First-principles data

[HSE06 hybrid DFT] Ti2Ag (I4/mmm) (remark: doubtful: it includes the strain energy of another functional's geometry): ΔH_f = -0.05 eV atom⁻¹ [experiment: formation enthalpy = -6.901 kJ/mol (powder, direct synthesis calorimetry)]
[PET-MAD-S 1.6 (machine-learned potential)] Zr2RuGe2 (P4/mbm) (remark: without LO-TO splitting): highest phonon wavenumber at q = 0 (without LO–TO splitting) = 274 cm^-1
[TASK] rhombohedral ZnGaInO₄ (R3m, no. 160), substitutional erbium on the indium site, 1 in 4: cell spin magnetic moment = 3 Bohr magnetons, largest on-site spin moment = 2.915 Bohr magnetons
[MACE-MPA-0 (machine-learned potential)] Sc5SnBi4 (I4/m), (001) surface, 8.9 Å thick layer: γ_surf = 0.50 J/m²
[HSE03] VMo4Ge3 (C2/c), neutral Ge vacancy (next to 2 Ge and 8 Mo), 32-atom cell: density of states within about 0.4 eV of the Fermi energy = 0.560 states/eV per atom
[DFT-LDA] ZrNbO4 (I41md), (110) surface, 7.2 Å film: workfunction = 4.38 eV
[GGA-PBEsol] LaRhIn2 (Cmcm), (001) surface, 15.8 Å thick layer: density of states within about 0.2 eV of the Fermi energy = 0.566 states/eV per atom
[MS-B86bl] SrFeRhAs2 (I-4m2), neutral Rh_Fe center, pure-element reservoirs, 25-atom supercell (remark: doubtful: it includes the strain energy of another functional's geometry): defect formation enthalpy ΔH_f = -1.10 eV
[GGA-PBEsol] ordered Mg0.5Cd0.5S0.5Te0.125Se0.375 (I4/mmm): cell volume per atom = 20.8 Å³ per atom
[SevenNet-0 (machine-learned potential)] Nb2VMo (Fm-3m) (remark: without LO-TO splitting): highest phonon wavenumber at q = 0 (without LO–TO splitting) = 140 cm^-1
[HSE06 hybrid DFT] Li2Mg4Ni2Ag (Cm) (remark: doubtful: it includes the strain energy of another functional's geometry): excess enthalpy over a mechanical mixture of P-3m1 Mg6Ni2Ag and P-3m1 Li6Ni2Ag = -25.15 meV/atom
[optB86b-vdW] VMoFe2 (P4/mmm), (110) surface, 7.7 Å thick layer: density of states within about 0.2 eV of the Fermi energy = 1.095 states/eV per atom
[mBEEF] ordered K0.5Na0.5AlSi (P4mm), neutral Va_Na center, cell size N_atoms = 48 (remark: doubtful): cell spin magnetic moment = 0.480 Bohr magnetons, largest on-site spin moment = 0.024 Bohr magnetons
[PET-OMat-S (machine-learned potential)] Mo2Pd3 (I4/mmm): bulk elastic modulus = 200 GPa
[HSE06 hybrid DFT] InAl2N3 (Cc), neutral Va_N center (site 1 of 3), pure-element reservoirs, 36-atom supercell (remark: doubtful: it includes the strain energy of another functional's geometry): defect formation enthalpy ΔH_f = 3.82 eV
[GGA-PBEsol] PtSSe, I_Se center in a sheet, substitution level 1/12: theoretical maximum gap around the Fermi energy = 1.263 eV
[MACE-MPA-0 (machine-learned potential)] MnPd3Au2Ni6 (Pmm2): bulk elastic modulus = 157 GPa
[GGA-PBEsol] Be3CdZn2Te6 (P3m1), Cl_Te center (site 2 of 6), substitution level 1/24 (remark: doubtful: the moment doesn't fit the electron count, so bands are partly filled on this k-mesh): cell spin magnetic moment = 0.556 Bohr magnetons, largest on-site spin moment = 0.046 Bohr magnetons
[HSE03] Mg3Pd4Sb (R-3m), neutral Va_Mg center (14-fold site), cell size N_atoms = 32: density of states within about 0.4 eV of the Fermi energy = 0.273 states/eV per atom
[rev-vdW-DF2] Y2Pt9Ag (P4/mmm), neutral Pt vacancy (site 4 of 4), 24-atom cell, from the pure elements (remark: doubtful: it includes the strain energy of another functional's geometry): defect formation enthalpy ΔH_f = 1.25 eV
[r2SCAN meta-GGA] Ru5Ni2Al7 (P4/mmm): density of states within about 0.4 eV of the Fermi energy = 0.537 states/eV per atom
[PBEsol+DMFT] Mn4Ir2Co4NiPdGa4 (I-42m): largest long-lived d-shell local moment in the paramagnetic state = 3.590 Bohr magnetons, largest equal-time local magnetic moment of any d shell = 3.745 Bohr magnetons
[HSE12s] W3GeSi5 (Fmm2), As_Si center (next to 1 Ge, 4 Si and 5 W), substitution level 1/15: density of states within about 0.4 eV of the Fermi energy = 0.126 states/eV per atom
[r2SCAN meta-GGA] In5Ga3P6As2 (Pm), neutral Ga-on-In antisite (site 2 of 5), 32-atom cell: mean outward relaxation of the nearest neighbours around the defect = -0.122 Å, maximum host-atom displacement = 0.149 Å
[HSE06 hybrid DFT] Sn2Ge7C3 (Cm), Si_C center (site 2 of 3), substitution level 1/9: density of states within about 0.4 eV of the Fermi energy = 0.036 states/eV per atom
[r2SCAN+rVV10] Sr4TiCoO8 (Cmmm), S substituting for O (next to 1 Co), 1 in 16: cell spin magnetic moment = 2 Bohr magnetons, largest on-site spin moment = 0.823 Bohr magnetons
[BEEF-vdW] NpTe (Fm-3m), Ta substituting for Np, 1 in 16: density of states within about 0.4 eV of the Fermi energy = 2.202 states/eV per atom, spin polarisation near the Fermi level = 81.48 %, cell spin magnetic moment = 66.77 Bohr magnetons, largest on-site spin moment = 4.246 Bohr magnetons
[SCAN+rVV10] In3NP2 (Cm), As_N center (site 2 of 2), substitution level 1/6 (remark: doubtful: it includes the strain energy of another functional's geometry): substitution energy = -0.71 eV
[r2SCAN meta-GGA] Ta2CrCo3 (R-3m), Mn_Co center, substitution level 1/12: substitution energy = 0.12 eV
[r2SCAN+D3(BJ)] ordered WVS2.5Se1.5 (P3m1), neutral F_i center, pure-element reservoirs, 36-atom supercell: defect formation enthalpy ΔH_f = -1.58 eV
[HSE06 hybrid DFT] BaN3Cl (P21/m), neutral Ar interstitial, 30-atom cell: maximum host-atom displacement = 0.883 Å
[vdW-DF] In3As2Sb (P63mc), Sn_As center (site 1 of 2), substitution level 1/12 (remark: doubtful: it includes the strain energy of another functional's geometry): substitution energy = 0.97 eV